{"formula": "La2AsN", "sg": "P4/mmm", "case": "+2.4% [110] uniaxial strain", "xc": "DFT (r2SCAN)", "remark": "doubtful: the gap is so narrow that the bands may be crossed or inverted", "calculated smallest direct gap [eV]": 0.026}
{"formula": "Sn3Sc2Se6", "sg": "P-31m", "xc": "hybrid DFT (HSE06)", "calculated smallest direct gap [eV]": 1.188}
{"formula": "Ba2SnBi2", "sg": "Cmc21", "xc": "hybrid DFT (HSE06)", "calculated smallest direct gap [eV]": 0.595}
{"formula": "Ga2InPAs2", "sg": "P3m1", "case": "+1.5% biaxial strain in the (0001) plane", "xc": "hybrid DFT (HSE06)", "calculated smallest direct gap [eV]": 0.897, "energy relative to the unstrained cell [meV/atom]": 5.413, "mean in-plane stress, positive in tension [GPa]": 2.114}
{"formula": "Na2SiS3", "sg": "C2/m", "xc": "HSE12s", "calculated smallest direct gap [eV]": 3.651}
{"formula": "InGaAl4As4P2", "sg": "Cm", "case": "on the lattice of InGaAl4Sb4P2", "xc": "r2SCAN+D3(BJ)", "calculated smallest direct gap [eV]": 0.798}
{"formula": "C5H4O3", "sg": "P21/c", "case": "at 8 GPa", "xc": "optB88-vdW", "calculated smallest direct gap [eV]": 3.109}
{"formula": "ZrPt2Se5Te", "sg": "Cm", "xc": "BEEF-vdW", "calculated smallest direct gap [eV]": 0.530}
{"formula": "cubic K3ScF6", "xc": "hybrid DFT (HSE06)", "calculated smallest direct gap [eV]": 8.282, "median energy of the optical transitions [eV]": 18.41}
{"formula": "HgZnSSe", "sg": "Cm", "xc": "DFT (r2SCAN)", "calculated smallest direct gap [eV]": 0.599}
{"formula": "Hf2Zr2Se7Te", "sg": "Cm", "xc": "HSE12s", "calculated smallest direct gap [eV]": 0.380}
{"formula": "C4H3Cl2NS", "sg": "P21/c", "xc": "RS-DDH", "calculated smallest direct gap [eV]": 5.829}
{"formula": "NaAgSe", "sg": "Cmme", "case": "with the lattice vectors of NaAgS", "xc": "DD-r2SCANH", "calculated smallest direct gap [eV]": 3.657}
{"formula": "C5H10N10O2", "sg": "P-1", "xc": "HISS", "calculated smallest direct gap [eV]": 5.154, "hole mass (harmonic mean over directions) [m_e]": 4.099}
{"formula": "W2Mo2SeTe7", "sg": "Cm", "case": "(100) biaxial strain, ε = -1%", "xc": "hybrid DFT (HSE06)", "calculated smallest direct gap [eV]": 1.301}
{"formula": "Mg2Zn3O5", "sg": "Imm2", "case": "(001) biaxial strain, ε = -4.5%", "lab value": "Zn0.6Mg0.4O (alloy, wurtzite, P63mc): optical gap 4.35 eV (film, 298 K, direct-gap plot, excitonic edge, barrier layer, optical transmittance)", "xc": "HSE06@PBE", "calculated smallest direct gap [eV]": 3.367}
{"formula": "AlB2N2P", "sg": "P3m1", "xc": "DFT-PBEsol", "calculated smallest direct gap [eV]": 1.121}
{"formula": "orthorhombic barium indium oxide", "case": "under uniaxial strain of +2% in the [010] direction, other dimensions fixed", "lab value": "Ba2In2O5 (Ima2): optical gap 2.94 eV (at an unstated temperature, by diffuse reflectance spectroscopy, on a polycrystal)", "xc": "r2SCAN+D3(BJ)", "calculated smallest direct gap [eV]": 1.360}
{"formula": "Sr2BO3Br", "sg": "P321", "xc": "vdW-DF3-opt2", "calculated smallest direct gap [eV]": 2.527}
{"formula": "antifluorite dilithium sulfide", "xc": "GW (G₀W₀@PBE)", "calculated smallest direct gap [eV]": 6.148}
{"formula": "LaCuOS", "sg": "P4/nmm", "case": "on the lattice of LaCuOSe", "lab value": "unstrained LaCuOS (ZrCuSiAs type, P4/nmm): band gap 3.1 eV", "xc": "DD-r2SCANH", "calculated smallest direct gap [eV]": 3.053}
{"formula": "GaSeBr7", "sg": "Pc", "case": "+1% [100] uniaxial strain", "xc": "HSE06+D3(BJ)", "calculated smallest direct gap [eV]": 3.200}
{"formula": "Rb2Sn2SbBi", "sg": "P3m1", "xc": "hybrid DFT (HSE06)", "calculated smallest direct gap [eV]": 0.424}
{"formula": "CSe2", "sg": "Pa-3", "case": "at 2 GPa", "xc": "evGW0@PBEsol", "calculated smallest direct gap [eV]": 3.832}
{"formula": "BaSnZrTiO6", "sg": "P4mm", "case": "-0.75% biaxial strain in the (001) plane", "xc": "TASK", "calculated smallest direct gap [eV]": 2.741}
{"formula": "C26H20N2O4Se4", "sg": "C2/c", "xc": "DD-PBE0", "calculated smallest direct gap [eV]": 2.333}
{"formula": "AuGaSnSe4", "sg": "I-4", "xc": "DFT (r2SCAN)", "calculated smallest direct gap [eV]": 0.740}
{"formula": "Cd3Be2Se4Te", "sg": "R3m", "case": "+2% [0001] uniaxial strain", "xc": "hybrid DFT (HSE06)", "calculated smallest direct gap [eV]": 0.692, "energy relative to the unstrained cell [meV/atom]": 3.002, "uniaxial stress, positive in tension [GPa]": 1.930}
{"formula": "Sn4SO7", "sg": "R3", "xc": "BLYP+D3", "remark": "doubtful: the gap is so narrow that the bands may be crossed or inverted", "calculated smallest direct gap [eV]": 0.433}
{"formula": "β-SnS", "sg": "Cmcm", "case": "-0.8% uniaxial strain along [010]", "lab value": "unstrained SnS (alpha-SnS, orthorhombic Pnma): smallest direct gap 1.3 eV (single crystal, 300 K, spectroscopic ellipsometry)", "xc": "HSEsol", "calculated smallest direct gap [eV]": 0.996, "median energy of the optical transitions [eV]": 2.967}
{"formula": "MgB2GeO6", "sg": "R-3", "case": "applied [1-100]–[0001] shear of +4.5%", "xc": "DFT (r2SCAN)", "calculated smallest direct gap [eV]": 5.421}
{"formula": "ZnB2O4 (zinc metaborate)", "sg": "I4/m", "xc": "r2SCAN+D3(BJ)", "calculated smallest direct gap [eV]": 5.152}